First-principles data

Cu₂Ge₂Te₃ in No. 20 / r2SCAN+rVV10 / theoretical density: 5.99 g cm⁻³ / signed distance to the hull of all other phases (positive above): 42 meV atom⁻¹ / cohesive energy (E_coh): 3.47 eV/atom / N(E_F): 0.23 per eV per atom
FeMnSi₅ in No. 38 / r2SCAN / theoretical density: 4.55 g cm⁻³ / signed distance to the hull of all other phases (positive above): 67 meV atom⁻¹ / cohesive energy (E_coh): 4.62 eV/atom / N(E_F): 0.28 per eV per atom
Ag₃F₁₂Fe₃Ga₂O₃ in No. 155 / r2SCAN / theoretical density: 4.87 g cm⁻³ / cohesive energy (E_coh): 4.16 eV/atom
EuPtTiTe5 in Pm / r2SCAN (remark: the magnetic order is undecided) / maximum magnetic moment on an individual atom: 6.76 μ_B / saturation magnetic polarisation J_s: 0.34 T / magnitude of the spin polarisation P at the Fermi energy: 90 % / energy by which FM order is favored over the best competing order: 1 meV per magnetic atom
CsGe₂K₂NaSi₂ in No. 62 / r2SCANh / net magnetization: 0.00 μB/atom
Sb₂Se₇Si in No. 1 / r2SCAN+rVV10 / exfoliation energy per unit area: 16.9 meV/Å²
BMo₃(0 1 0) slab in No. 63 / r2SCAN / electron work function: 4.68 eV
N₄Nb₃Ta in No. 187 / r2SCAN / V/N: 10.8 A^3/atom
Cu2SiO3(SeO3) in C2 / r2SCAN+rVV10 (remark: the magnetic order is undecided) / net magnetization: 0.20 μB/atom
AuBaP in No. 194 / r2SCAN+rVV10 / V/N: 25.4 A^3/atom
AuF₇SnSr in No. 2 / r2SCAN / V/N: 15.1 A^3/atom
La2NiInO6 in P21/m / r2SCAN+U / theoretical bandgap: 0.57 eV
CF₃NSi in No. 160 / r2SCAN+D4 / theoretical E_g (direct): 7.39 eV
Bi2NiO5 in P1 / r2SCAN+U+rVV10 / maximum magnetic moment on an individual atom: 1.66 μ_B / saturation magnetic polarisation J_s: 0.00 T / energy by which FM order is favored over the best competing order: -51 meV per magnetic atom
Co₃Ni in No. 194 / PBEsol / V/N: 10.4 A^3/atom
InTa2N2 in P3m1 / r2SCAN / V/N: 13.6 A^3/atom
Al₃CuO₅ in No. 8 / r2SCAN / net magnetization: 0.00 μB/atom
In₂Pt₂Te₅ in No. 139 / r2SCAN+rVV10 / V/N: 27.8 A^3/atom
LaSmSiO5 in P21/c / r2SCAN (remark: 4f moments left out) / net magnetization: 0.00 μB/atom
FeO in No. 12 / r2SCAN / maximum magnetic moment on an individual atom: 3.46 μ_B / saturation magnetic polarisation J_s: 0.00 T / magnitude of the spin polarisation P at the Fermi energy: 0.00 % / energy by which FM order is favored over the best competing order: -22.5 meV per magnetic atom [observed: FeO (Fm-3m): ordered moment = 4.03 μB (for Fe, for the composition Fe₀.₉₉O, at 8 K, by neutron diffraction, on a powder)]
FeNi₂O₆Os(0001) slab in No. 146 / r2SCAN+U / surface energy σ: 1.23 J m⁻²
Be₃FePd₂ in No. 123 / PBEsol (remark: the magnetic order is undecided) / maximum magnetic moment on an individual atom: 1.19 μ_B / saturation magnetic polarisation J_s: 0.00 T / magnitude of the spin polarisation P at the Fermi energy: 0.00 % / energy by which FM order is favored over the best competing order: -2 meV per magnetic atom
CoWN2 in Cmcm / r2SCAN / theoretical density: 11.48 g cm⁻³ / signed distance to the hull of all other phases (positive above): 117 meV atom⁻¹ / cohesive energy (E_coh): 5.80 eV/atom
AlCu₁₅Fe₃NO₃₈Sc₁₆Ti in No. 143 / r2SCAN+U / theoretical density: 4.57 g cm⁻³ / signed distance to the hull of all other phases (positive above): 52 meV atom⁻¹